Simulation summary

We ran HSE03 on tetragonal CdZnO$_{2}$ (space group P$\bar{4}$m2, No. 115) (cell parameters taken from MgZnO$_{2}$) and found that its calculated bandgap energy is 1.38 eV.
When rhombohedral Fe$_{4}$Ni (space group R$\bar{3}$m, No. 166) (external pressure of 4.5 GPa) is calculated with DFT (PBEsol), the calculated bandgap energy is 0.00 eV.
In experiments on WS2 (R3m), the optical gap is 2.07 eV (3R). When 3R-WS2 (space group R3m) is calculated with GW (G0W0 from PBE), the calculated bandgap energy is 1.44 eV.
When Ba2TiSnO6 (space group Pmm2) is calculated with HSE06 hybrid DFT, the calculated bandgap energy is 3.32 eV.
In experiments on CdAs2 (I4122), the band gap is 1.0 eV (298 K). We ran DFT (PBEsol) on tetragonal CdAs$_{2}$ (space group I4$_{1}$22, No. 98) and found that its calculated bandgap energy is 0.26 eV.
When monoclinic Tl$_{2}$AuCuO$_{2}$ (space group C2/m, No. 12) is calculated with PBE+U+D4 (remark: doubtful: it relaxed to a cell whose proportions differ from the given one's by over 8%), the calculated bandgap energy is 0.74 eV.
We ran HSE06@PBE on monoclinic Cd$_{6}$ZnSTe$_{6}$ (space group Cm, No. 8) ((100) plane strained biaxially by +0.5%) and found that its calculated bandgap energy is 1.41 eV.
In the lab, BaFBr (P4/nmm) at ambient pressure shows a band gap of 8.3 eV (excitation spectrum threshold). We ran WC on cubic BaFBr (space group F$\bar{4}$3m, No. 216) (external pressure of 4 GPa) and found that its calculated bandgap energy is 5.78 eV.
As measured, ZrNCl (R-3m) has a band gap of 2.5 eV. We ran HSE06@PBE on alpha-ZrNCl and found that its calculated bandgap energy is 3.14 eV.
When monoclinic HfTi$_{3}$O$_{8}$ (space group Pm, No. 6) ((001) plane strained biaxially by +2%) is calculated with DFT (PBE), the calculated bandgap energy is 2.71 eV.
When rhombohedral NaH$_{6}$TeO$_{6}$F (space group R3, No. 146) (ε_[0001] = -2.4%, uniaxial) is calculated with DFT (PBE), the calculated bandgap energy is 3.62 eV.
When unstrained NbP (non-centrosymmetric tetragonal, I41md) is measured, the band gap is 0 eV (metallic, no gap). We ran r2SCAN meta-GGA on tetragonal NbP (space group I4$_{1}$md, No. 109) ((001) plane strained biaxially by -1%) and found that its calculated bandgap energy is 0.00 eV.
As measured, ZnS (P63mc) has a band gap of 3.85 eV (4H). We ran HSE06 hybrid DFT on 4H-ZnS (space group P6$_{3}$mc, No. 186) (starting from the P63mc structure) and found that its calculated bandgap energy is 3.28 eV.
When orthorhombic SCl (space group Aea2, No. 41) is calculated with HSE06@PBE, the calculated bandgap energy is 3.67 eV.
When rhombohedral BaCaF$_{2}$Br$_{2}$ (space group R3m, No. 160) is calculated with PBEsol0, the calculated bandgap energy is 6.65 eV.
When BaPbZr2O6 (space group P4/mmm) is calculated with DFT (PBEsol), the calculated bandgap energy is 3.29 eV.
We ran revPBE on Y3GaN4 (space group C2/m) (at 6 GPa) and found that its calculated bandgap energy is 0.78 eV.
When hexagonal Ga$_{2}$ScN$_{3}$ (space group P6$_{3}$mc, No. 186) is calculated with HSE06 hybrid DFT, the calculated bandgap energy is 3.21 eV.
We ran DFT (PBEsol) on cubic FeRhPd$_{2}$ (space group Fm$\bar{3}$m, No. 225) and found that its calculated bandgap energy is 0.00 eV.
When monoclinic MnCl$_{2}$ (space group C2/m, No. 12) ((001) plane strained biaxially by -1.2%) is calculated with rev-vdW-DF2, the calculated bandgap energy is 1.61 eV.
We ran HSE06 hybrid DFT on tetragonal TiWO$_{5}$ (space group I4mm, No. 107) (external pressure of 20 GPa) and found that its calculated bandgap energy is 2.30 eV.
We ran DFT (PBE) on cotunnite-type SrH2 (space group Pnma) and found that its calculated bandgap energy is 3.07 eV.
When trigonal HfZrTiO$_{6}$ (space group P3m1, No. 156) is calculated with SCAN, the calculated bandgap energy is 2.30 eV.
When tetragonal HfSnGe$_{2}$O$_{8}$ (space group I$\bar{4}$, No. 82) ([001] axis strained by +1.6%, remaining dimensions unchanged) is calculated with DFT (PBEsol), the calculated bandgap energy is 2.27 eV.